Computed values

compound & symmetry & system & functional & remark & result & experiment \\
\hline
Mg3NbSbO8 & R3m & - & GGA-PBEsol & doubtful & hole conductivity effective mass (directional harmonic mean) 1.249 mₑ & - \\
TiCu$_2$Al & #225 & biaxially strained by +1.6% in the (001) plane & LDA & - & D(E) averaged from about 0.2 eV below to about 0.2 eV above E$_F$ 0.413 states/eV per atom; mean magnitude of the group velocity on the Fermi surface 5.003 10⁵ m/s; E$_{strain}$ 2.696 meV atom⁻¹; mean biaxial stress (tension positive) 2.389 GPa & - \\
CaAg2In & P4/mmm & - & GGA-PBEsol & - & D(E) averaged from about 0.2 eV below to about 0.2 eV above E$_F$ 0.464 states/eV per atom; Hill shear modulus 21.75 GPa; VRH-averaged elastic modulus E 58.20 GPa; elastic stiffness constant C$_{11}$ 88.18 GPa; elastic stiffness constant C$_{12}$ 40.85 GPa; elastic stiffness constant C$_{13}$ 51.37 GPa & - \\
CrAu$_5$ & #12 & - & r²SCAN & not the ground state & theoretical electronic band gap 0.00 eV & - \\
ordered Zn$_{0.4}$Cd$_{0.6}$Se$_{0.4}$Te$_{0.6}$ & #44 & under 2 GPa & r²SCAN & doubtful & one-third of the trace of the high-frequency dielectric tensor 7.263; zero-frequency electronic refractive index (directional average) 2.695 & - \\
MnP-type WP & - & uniaxially strained by +2% along [100] & r²SCAN & - & lattice parameter a 5.852 Å; b 3.254 Å; cell parameter along the c axis 6.162 Å; volumetric mass density 12.16 g cm⁻³; mean nearest-neighbour distance 2.472 Å; shortest P–X distance (X in the first shell) 2.472 Å & WP (MnP-type orthorhombic, Pnma): a = 5.722, b = 3.243, c = 6.211 Å (300 K, Pnma setting, powder X-ray diffraction, on the paper's own axes); unstrained WP (Pnma): density = 12.4 g/cm³ \\
ordered K$_{0.75}$Rb$_{0.25}$TlS & #156 & - & BEEF-vdW & - & theoretical electronic band gap 1.59 eV & - \\
ZnO & - & biaxially strained by -3% in the (10-10) plane & LDA & - & mean atomic volume 11.2 Å³ per atom & unstrained ZnO (P63mc): volume = 11.90 Å³/atom (298 K, diffraction) \\